Calculated properties

Formula  Symmetry  Case  lab value  Theory  Remark  Result
Ga2 Ge1 O5  No. 63  (010) surface plane, 9.8 Å film  -  HISS  -  electron affinity 4.69 eV
Hf1 Se6 Te2 Zr3  No. 156  substitutional Sb impurity at the Se site (SbSe) (site 2 of 6), 1 in 24  -  r2SCAN+D3(BJ)  -  density of states within about 0.4 eV of the Fermi level 0.184 states/eV per atom
Ge4 In1 Pd3 Sr2  No. 115  neutral O interstitial (O$_\text{i}$), 30-atom cell  -  DFT (PBEsol)  -  density of states within about 0.4 eV of the Fermi level 0.396 states/eV per atom
Se3 Ti2  No. 167  (10$\bar{1}$1) surface plane, 10.3 Å film  -  DFT (PBEsol)  -  surface energy 0.87 J/m²
Co1 Ni3  No. 44  (100) surface plane, 3.7 Å film  -  DFT (r2SCAN)  -  surface energy 2.46 J/m²
Nb4 Ni3 Pt1 Si8  No. 121  -  -  DFT (PBEsol)  -  volume 13.9 Å³ per atom
Hf2 Ni1 Pt1 Si2  No. 160  (11$\bar{2}$0) surface plane, 4.2 Å film  -  HSE12s  doubtful: it includes the strain energy of another functional's geometry  surface energy 2.21 J/m²
Sc3 Zr1  No. 187  -  -  HISS  -  calculated band gap 0.00 eV
Fe3Ni5  R3m  -  -  DFT (r2SCAN)  -  density of states within about 0.2 eV of the Fermi level 1.012 states/eV per atom; spin polarisation near the Fermi level -72.73 %; largest spin moment on one atom 2.908 μB
Hf3 Ir1 Ru2  No. 123  (101) surface plane, 9.2 Å film  -  HSEsol  -  work function 3.47 eV
B-V2O5  C2/c  Cl substituting for O (site 1 of 3), 3.33% Cl  -  DD-PBE0  doubtful  net spin moment of the cell 0.994 μB
As6 Co1 Pd1  No. 12  (110) surface plane, 8.9 Å film  -  SG4  -  work function 4.63 eV
Cd1 Hg1 O1 Se1  No. 29  (100) surface plane, 6.7 Å film  -  r2SCAN+rVV10  -  ionization potential 5.67 eV
Ge1 Nb1 Ni1  No. 62  (010) surface plane, 3.7 Å film  -  hybrid DFT (HSE06)  doubtful: it includes the strain energy of another functional's geometry  surface energy 2.13 J/m²
W6IrCo  Pm-3  Au substituting for Ir, 1 in 4  -  DFT (PBEsol)  -  lattice constant a 4.929 Å; mean distance from the doped site to its 12 nearest neighbours 2.778 Å; change in volume per atom 0.398 %
Co1 Mo1 Ni2 Si5  No. 44  (010) surface plane, 5.7 Å film  -  DFT (LDA)  -  density of states within about 0.2 eV of the Fermi level 0.501 states/eV per atom
NbFeNiGa  I-4m2  (100) surface, 7.7 Å film  -  DFT (r2SCAN)  -  surface energy 2.47 J/m²
Zr6SnBi2  P-62m  (10-10) surface, 20.0 Å film  -  AM05  -  calculated band gap 0.00 eV
Cr8 Ru1  No. 139  neutral C interstitial (C$_\text{i}$), 27-atom cell, Ru-rich  -  DFT (r2SCAN)  -  defect formation energy 1.57 eV
Fe2Pd8Sb  C2/m  (100) surface, 6.7 Å film  -  HSE03  -  calculated band gap 0.00 eV
CsCl-type MgTb  -  -  ordered moment 7.34 μB (for Tb, 4.2 K, neutron diffraction)  DFT (PBEsol)  -  spin polarisation near the Fermi level -73.75 %; largest spin moment on one atom 5.972 μB
C3 Ge8 Si5  No. 8  neutral C-site vacancy (VC) (site 1 of 3), 48-atom cell, from the pure elements  -  PET-MAD-S 1.6 (machine-learned potential)  -  defect formation energy -0.18 eV
Pd2 Sn1 Ti1  -  thin (110)-oriented layer, about 9 Å thick, with Pt for the outermost Pd  -  DFT (PBEsol)  -  work function 4.43 eV
Ca1 O8 Sr1 Y4  No. 216  -  -  DFT (r2SCAN)  -  energy of formation -3.67 eV per atom